Calculated properties

ordered CdS0.8Se0.2 (R3m, #160) by HISS -> computed E_gap 2.1 eV
ordered Mo0.5W0.5SSe (Cm, #8) by r2SCAN+D3(BJ) -> a 12.85 Å, lattice parameter b 3.237 Å, c-axis lattice parameter 5.592 Å, crystal density 7.223 g/cc, mean nearest-neighbour (NN) spacing 2.440 Å, average distance between Mo and its 6 nearest neighbours 2.465 Å
Hg2Mg3S4Se (R3m) by PET-OMat-S (machine-learned potential) -> VRH shear modulus G 17.30 GPa, Hill-averaged Young's modulus 46.58 GPa, C11 74.84 GPa, C12 41.80 GPa, C13 35.63 GPa, C33 78.89 GPa
BaAu2P4 (Fddd) by HISS -> min. optical phonon freq. at Γ (imag. as negative) 22.40 cm⁻¹
RbHS (I4mm, #107), same cell size and shape as CsHS by PBE0 -> computed E_gap 4.4 eV
La6As2SbP3 (C2/m) by GGA-PBEsol -> bulk modulus K 71 GPa
HfSnSe4 (P-3m1, #164), superlattice, 2/2 stacking by rVV10 -> computed E_gap 0.3 eV
TiPtZn (P4/nmm) by r2SCAN+SOC -> computed E_gap 0.0 eV
CaLaSe2 (P4/mmm, #123) by DFT-LDA (remark: without LO-TO splitting) -> highest phonon wavenumber at q = 0 (without LO–TO splitting) 201 cm⁻¹
ZrAuGa2 (P4/mmm), at 1.5 GPa by HSE06 hybrid DFT -> computed E_gap 0.0 eV
La2FeZnO6 (R-3) by PBEsol+SOC -> electronic density of states near the Fermi level (within about 0.2 eV) 0.569 states/eV per atom, maximum atom-resolved spin moment 1.696 μ_B, maximum absolute site-resolved orbital moment m_orb 0.070 μ_B
Ti6CoCuRh4 (I4/mmm, #139) by HSE06 hybrid DFT (remark: doubtful) -> formation energy from the elements -0.7 eV per atom
Ta5Cr (C2/m, #12), +1% strain applied along the [001] axis by r2SCAN+rVV10 -> volume 17 Å^3/atom
Sn2TeS2 (C2/m, #12) by r2SCAN+rVV10 (remark: doubtful: the cell and its end members may not have kept one structure) -> ΔH_mix relative to Sn2Te3 (P-3m1) and Sn2S3 (P-3m1) 11.82 meV per atom
Ag8CuNi (Cmmm, #65), (001) in-plane biaxial strain of -3% by r2SCAN meta-GGA -> a 3.926 Å, lattice parameter b 18.99 Å, c-axis lattice parameter 4.190 Å, crystal density 10.48 g/cc, mean nearest-neighbour (NN) spacing 2.686 Å, minimum first-shell distance around Cu 2.591 Å
cubic antiperovskite Ca3GeO by GGA-PBEsol -> formation energy from the elements -1.6 eV per atom
TaRhPt2 (P4/mmm, #123) by r2SCAN meta-GGA -> formation energy from the elements -0.7 eV per atom
SrHfO3 (Cmcm, #63), (001) in-plane biaxial strain of +1.5% by r2SCAN-L -> volume 14 Å^3/atom
La3InCu4O8 (R-3m) by PET-OMAD-S (machine-learned potential) -> VRH shear modulus G 27.09 GPa, Hill-averaged Young's modulus 76.43 GPa, C11 167.2 GPa, C12 128.7 GPa, C13 113.9 GPa, C33 247.8 GPa
Sr4InGa5Si2 (Imm2) by r2SCAN meta-GGA -> volume 26 Å^3/atom
ordered TaTiGe0.5Si0.5 (P4mm, #99) by HISS+SOC -> volume 16 Å^3/atom
ordered K0.5Na0.5MgAs (P4mm, #99) by HSE06 hybrid DFT (remark: without LO-TO splitting) -> highest phonon wavenumber at q = 0 (without LO–TO splitting) 306 cm⁻¹
HfSiO4 (I41/amd) by DFT-LDA -> computed E_gap 5.3 eV; vs measured: HfSiO4 (amorphous): band gap = 6.0 eV
ordered NbW0.5Mo0.5 (P4mm, #99) by GGA-PBEsol -> room-temperature resistivity 4 μΩ-cm
Sc2IrPd (Cmmm, #65) by GGA-PBEsol -> volume 17 Å^3/atom
In5P4Sb (I-4m2) by GGA-PBEsol -> volume 27 Å^3/atom
MoAs (P63/mmc) by HSE06 hybrid DFT -> computed E_gap 0.0 eV
CuTaO3 (R-3c) by r2SCAN meta-GGA -> volume 11 Å^3/atom
ordered Cd0.8Zn0.2S0.8Se0.2 (R3m, #160), (0001) in-plane biaxial strain of +1.2% by r2SCAN meta-GGA -> volume 25 Å^3/atom
SiC (Ama2) by HSE06 hybrid DFT -> volume 11 Å^3/atom; vs measured: SiC (R3m): volume = 10.35 Å³/atom (diffraction)
GaAl2B2Sb5 (R3m, #160) by r2SCAN meta-GGA -> crystal density 5.069 g/cc, mean nearest-neighbour (NN) spacing 2.450 Å, a 4.102 Å, c-axis lattice parameter 50.87 Å, d_avg (Sb site to first-shell neighbours) 2.519 Å
Nb2S5 (C2/c, #15) by MACE-MPA-0 (machine-learned potential) (remark: without LO-TO splitting) -> highest phonon wavenumber at q = 0 (without LO–TO splitting) 359 cm⁻¹